DFT results

Q: What does PET-MAD-S 1.6 (machine-learned potential) give for tetragonal CoNi<sub>2</sub>Al<sub>3</sub> in P4/mmm?
A: The average volume per atom is 12 Å³ per atom.

Q: What does PET-OMAD-S (machine-learned potential) give for defect chalcopyrite ZnGa<sub>2</sub>S<sub>4</sub> (uniaxially strained by +1% along [100])?
A: The average volume per atom is 20 Å³ per atom.

Q: What does PET-OMat-S (machine-learned potential) give for matlockite-type BaFBr (uniaxially strained by +2.4% along [110])?
A: The average volume per atom is 27 Å³ per atom.
Measurements on unstrained BaFBr (P4/nmm) find a volume of 25.20 Å³/atom (diffraction).

Q: What does SevenNet-l3i5 (machine-learned potential) give for ZrSiO4 in P21?
A: The average volume per atom is 10 Å³ per atom.
When ZrSiO4 (I41/amd) is measured, the volume is 10.95 Å³/atom (diffraction).

Task: estimate the rSCAN result for Al4P3As in I-42m.
Answer: average volume per atom 21 Å³ per atom

Task: estimate the PBEsol result for L12 AuCu<sub>3</sub> (at a pressure of 8 GPa).
Answer: average volume per atom 12 Å³ per atom
Experiment gives AuCu3 (Pm-3m) at ambient pressure a volume of 13.08 Å³/atom (diffraction).

Q: What does rev-vdW-DF2 give for trigonal GeBi<sub>3</sub>SbSe<sub>7</sub> in P3m1?
A: The average volume per atom is 27 Å³ per atom.

Q: What does PBE give for beta-Si<sub>3</sub>N<sub>4</sub> (uniaxially strained by +2.4% along [1-100])?
A: The average volume per atom is 11 Å³ per atom.
In experiments on unstrained Si3N4 (P63/m), the volume is 10.40 Å³/atom (295 K, diffraction).

Q: What does r2SCAN give for MoW2N3 in I4/mmm?
A: The average volume per atom is 10 Å³ per atom.

Task: estimate the PBE+D3(BJ) result for tetragonal Li<sub>2</sub>PbNAs in P4/mmm.
Answer: average volume per atom 16 Å³ per atom

Task: estimate the Stillinger-Weber (force field) result for rhombohedral ordered Cd<sub>0.5</sub>Zn<sub>0.5</sub>Se in R3m.
Answer: average volume per atom 25 Å³ per atom

Task: estimate the r2SCAN+D3(BJ) result for trigonal Cd<sub>2</sub>BeSe<sub>3</sub> in P3m1.
Answer: average volume per atom 24 Å³ per atom

Q: What does r2SCAN+D3(BJ) give for tetragonal CaFCl in P4/nmm ((001) biaxial strain, ε = -1.5%)?
A: The average volume per atom is 17 Å³ per atom.
Experiment gives unstrained CaFCl (P4/nmm) a volume of 17.23 Å³/atom (diffraction).

Task: estimate the PBEsol result for rhombohedral Al<sub>2</sub>Te<sub>3</sub> in R3.
Answer: average volume per atom 31 Å³ per atom

Q: What does SevenNet-l3i5 (machine-learned potential) give for monoclinic AgCd<sub>2</sub>FeTe<sub>4</sub> in Cm ((001) biaxial strain, ε = +3%)?
A: The average volume per atom is 34 Å³ per atom.

Task: estimate the PBEsol result for trigonal Mg<sub>2</sub>Cd<sub>3</sub>Zn<sub>3</sub>O<sub>8</sub> in P3m1 (uniaxially strained by -1.2% along [0001]).
Answer: average volume per atom 13 Å³ per atom

Task: estimate the r2SCAN result for orthorhombic Ta<sub>2</sub>NbSi<sub>6</sub> in C222 ((001) biaxial strain, ε = -2%).
Answer: average volume per atom 14 Å³ per atom

Task: estimate the rigid-ion Morse (force field) result for GeSnO4 in P21/c (+1.6% biaxial strain in the (001) plane).
Answer: average volume per atom 11 Å³ per atom

Q: What does PBE give for orthorhombic Ta<sub>2</sub>O<sub>5</sub> in Pmmn (at a pressure of 12 GPa)?
A: The average volume per atom is 13 Å³ per atom.
In the lab, Ta2O5 (Pmmm) at ambient pressure shows a volume of 12.73 Å³/atom (diffraction).

Q: What does PBE+D3 give for orthorhombic Al<sub>5</sub>NP<sub>4</sub> in Imm2 (uniaxially strained by -1.6% along [010])?
A: The average volume per atom is 18 Å³ per atom.

Q: What does PBE give for orthorhombic Sr<sub>3</sub>Mn<sub>8</sub>B<sub>6</sub> in Fmmm?
A: The average volume per atom is 13 Å³ per atom.

Task: estimate the PET-OMat-S (machine-learned potential) result for TbCuIn in P-62m.
Answer: average volume per atom 21 Å³ per atom

Q: What does PBEsol give for ZrV3O8 in C2/m (-2% uniaxial strain along [010])?
A: The average volume per atom is 10 Å³ per atom.

Q: What does r2SCAN give for tetragonal In<sub>4</sub>PbTe<sub>3</sub> in I4/mcm?
A: The average volume per atom is 31 Å³ per atom.

Task: estimate the PBE+U result for monoclinic Cu<sub>2</sub>InAlO<sub>4</sub> in C2/m.
Answer: average volume per atom 12 Å³ per atom

Task: estimate the PBEsol result for monoclinic Sc<sub>3</sub>InGa<sub>2</sub>N<sub>6</sub> in Cm ((001) biaxial strain, ε = +1.5%).
Answer: average volume per atom 11 Å³ per atom

Q: What does r2SCAN give for La3Ag3Si2Ge in P-6 (+1% biaxial strain in the (0001) plane)?
A: The average volume per atom is 23 Å³ per atom.

Task: estimate the PBE result for KLaTi2O6 in Amm2 (+2% uniaxial strain along [001]).
Answer: average volume per atom 12 Å³ per atom

Q: What does r2SCAN give for trigonal InGa<sub>2</sub>Sb<sub>2</sub>As in P3m1 (at a pressure of 6 GPa)?
A: The average volume per atom is 26 Å³ per atom.

Q: What does PET-OMat-S (machine-learned potential) give for A15 V<sub>3</sub>Si in Pm-3n?
A: The average volume per atom is 13 Å³ per atom.
As measured, it has a volume of 13.24 Å³/atom (diffraction).

Task: estimate the SevenNet-0 (machine-learned potential) result for CrNi3Tl2Se4 in P-4m2 (remark: doubtful: it relaxed to a cell whose proportions differ from the given one's by over 8%).
Answer: average volume per atom 21 Å³ per atom

Q: What does MACE-MPA-0 (machine-learned potential) give for FeSi-type RuSi in P2<sub>1</sub>3?
A: The average volume per atom is 13 Å³ per atom.